Simulation summary

Formula, Symmetry, System, expt., Functional, Remark, Result
CaCNSb, "R3m, no. 160", -, -, DFT (PBEsol), -, volume per atom 22.6 Å³ per atom
In2NSb, "P-4m2, no. 115", -, -, RPBE, -, average band velocity magnitude at EF 5.149 10⁵ m/s
ordered Zr0.5Hf0.5N, "Pmmn, no. 59", -, -, PET-OMat-S (machine-learned potential), without LO-TO splitting, highest optical phonon frequency at Γ 627 cm^-1
Ge2Si3C3Sn2, "P3m1, no. 156", "(0001) biaxial strain, ε = +0.5%", -, rev-vdW-DF2, -, volume per atom 16.8 Å³ per atom
LaAgOS (lanthanum silver oxysulfide), "I-4m2, no. 119", -, LaAgOS (P4/nmm): volume 18.74 Å³/atom (diffraction), DFT (PBEsol), -, volume per atom 19.8 Å³ per atom
ordered Mg0.25Cd0.5Hg0.25Te, "Cm, no. 8", -, -, HSE06@PBE, -, calculated lowest direct band-gap energy E_dir 1.323 eV
TiO2 (titanium(IV) oxide), "P3_121, no. 152", [11-20] axis strained uniaxially by +1%, -, DFT (r2SCAN), -, mean transverse strain ε_trans -0.373 %
BaSnCO, P3m1, on the lattice of BaGeCO, -, hybrid DFT (HSE06), -, calculated lowest direct band-gap energy E_dir 1.866 eV
CuAl, "P4/mmm, no. 123", -, -, DFT (PBE), doubtful, average band velocity magnitude at EF 9.011 10⁵ m/s
Nb2TaCN2, "Immm, no. 71", "(001) biaxial strain, ε = +1.5%", -, DFT (PBEsol), -, volume per atom 10.9 Å³ per atom
ordered KTa0.5Nb0.5O3, "P4/mmm, no. 123", shear strain of +5.4% between the [001] and [100] directions, -, DFT (PBE), doubtful, reciprocal of the direction-averaged inverse hole effective mass 1.477 m₀
FeB-type zirconium monosilicide, -, "(001) biaxial strain, ε = -1.5%", -, PET-OMat-S (machine-learned potential), -, E_strained − E_unstrained 7.572 meV atom⁻¹; mean in-plane stress σ∥ (positive = tensile) -4.675 GPa
NaCl-type strontium monoselenide, -, "(001) biaxial strain, ε = +3%", "unstrained SrSe (Fm-3m): electronic permittivity 4.24, refractive index 2.22 (at 589 nm)", DFT (PBEsol), -, lowest optical phonon frequency at Γ (imaginary shown as negative) 107.8 cm^-1; average ε∞ 5.284; long-wavelength refractive index n∞ averaged over polarisation directions 2.299; birefringence Δn (ne − no) 0.015
Cd3BN3, "P4/mmm, no. 123", [100] axis strained uniaxially by -1%, -, DFT (PBEsol), -, volume per atom 13.1 Å³ per atom
WNbSTe3, "P3m1, no. 156", -, -, LAK, doubtful: it includes the strain energy of another functional's geometry, E_form -0.32 eV atom⁻¹
ScSb2FeO6, "R3m, no. 160", -, -, MACE-MPA-0 (machine-learned potential), without LO-TO splitting, highest optical phonon frequency at Γ 664 cm^-1
WPbS2Se2, "P2/m, no. 10", -, -, rev-vdW-DF2, -, volume per atom 23.0 Å³ per atom
PbSnGe2, "P-4m2, no. 115", "(110) biaxial strain, ε = -1.5%", -, PW91, -, volume per atom 31.7 Å³ per atom
Ta3C2, "P6_3/mmc, no. 194", -, -, DFT (r2SCAN), -, volume per atom 13.3 Å³ per atom
WTaTi2N4, "P3m1, no. 156", "(0001) biaxial strain, ε = -1.5%", -, SCAN, -, DOS within ~0.2 eV of EF 0.378 states/eV per atom
WMoP2I2, Pmc21, +2% uniaxial strain along [001], -, r²SCAN+D3(BJ), -, lattice parameter a 3.415 Å; b-axis length 12.62 Å; lattice constant c 6.305 Å; crystallographic density Dx 7.281 g/cc; mean distance to the closest neighbouring atom 2.525 Å; smallest first-neighbour distance of tungsten 2.424 Å
CaBr2 (calcium dibromide), -, two-dimensional crystal, -, GLLB-SC, -, calculated energy band gap 8.80 eV
hcp elemental tin, -, -, "Sn (I41/amd): volume 27.06 Å³/atom (298 K, diffraction)", DFT (r2SCAN), -, volume per atom 27.0 Å³ per atom
FePd, "R-3m, no. 166", -, -, MACE-MPA-0 (machine-learned potential), -, Hill shear modulus 64.13 GPa; VRH-averaged elastic modulus E 170.1 GPa; C11 271.1 GPa; C12 120.7 GPa; C13 91.54 GPa; C33 323.4 GPa
NaS, Pm-3m, -, -, DFT (LDA), doubtful: it includes the strain energy of another functional's geometry, ΔE (vs. P63/mmc phase) 330.5 meV atom⁻¹
NiCo5Nb2Ti2, "P4/mmm, no. 123", [110] axis strained uniaxially by -1.5%, -, SevenNet-0 (machine-learned potential), -, volume per atom 13.2 Å³ per atom
YGa2N3, Cmcm, -, -, hybrid DFT (HSE06), -, calculated lowest direct band-gap energy E_dir 1.734 eV
BiKNa2F6, "Fm-3m, no. 225", -, -, PET-MAD-S 1.6 (machine-learned potential), -, lowest optical phonon frequency at Γ (imaginary shown as negative) -146.6 cm^-1
NaH (sodium hydride), "Fm-3m, no. 225", -, "highest zone-centre phonon 500.3 cm⁻¹ (powder, zone-centre TO phonon)", DFT (PBEsol), without LO-TO splitting, highest optical phonon frequency at Γ 519 cm^-1
AgK5S3, "P-62m, no. 189", -, -, DFT (PBEsol), doubtful, reciprocal of the direction-averaged inverse hole effective mass 4.007 m₀
KLaTi2O6, I-42m, on the lattice of KLaZr2O6, -, hybrid DFT (HSE06), -, calculated energy band gap 2.97 eV
Na2HgI4, I-4, -, -, DFT (r2SCAN), -, crystallographic density Dx 4.072 g/cc; mean distance to the closest neighbouring atom 2.907 Å; lattice parameter a 6.801 Å; lattice constant c 13.30 Å; average Na-site bond length (4 nearest neighbors) 3.074 Å